Computed values

Compound; Symmetry; System; Theory; Remark; Result; experiment
orthorhombic Fe3Co(010) surface; Cmmm; 6.0 Å film; r²SCAN; -; "mean density of states in a window of roughly ±0.2 eV centred on E_F 0.686 states/eV per atom; spin polarisation near the Fermi level -61.93 %; maximum local spin moment 2.995 μ_B"; -
rhombohedral Zn2STe(11-20) surface; R3m; 4.1 Å film; HSE06@PBE; -; conduction band minimum below the vacuum level 2.90 eV; -
cubic Be4CuZn; F-43m; -; PBE; -; a-axis length 6.097 Å; -
3R-MoS2; -; two-dimensional crystal, 2 layers; rev-vdW-DF2; doubtful; ionization potential (IP) 5.63 eV; MoS2 (2H monolayer, P63/mmc): ionisation energy 6.02 eV (monolayer, UPS)
alpha-cristobalite GeO2(001) surface; P4_12_12; 5.5 Å film; LDA; -; calculated band gap 2.34 eV; bulk GeO2 (rutile, P42/mnm): band gap 4.68 eV
MgS; P63mc; -; HSE06@PBE; -; "calculated maximum gap around the Fermi energy 4.644 eV; calculated energy gap between occupied and unoccupied states 4.644 eV"; -
monoclinic Ge2STe; Cm; V_Te (q = 0), 36-atom cell, from the pure elements; r²SCAN; doubtful: it includes the strain energy of another functional's geometry; E_f 2.10 eV; -
Pt2Si3; P63/mmc; neutral Pt vacancy, 30-atom cell, Si-rich; r2SCAN+rVV10; doubtful: it includes the strain energy of another functional's geometry; E_f 1.26 eV; -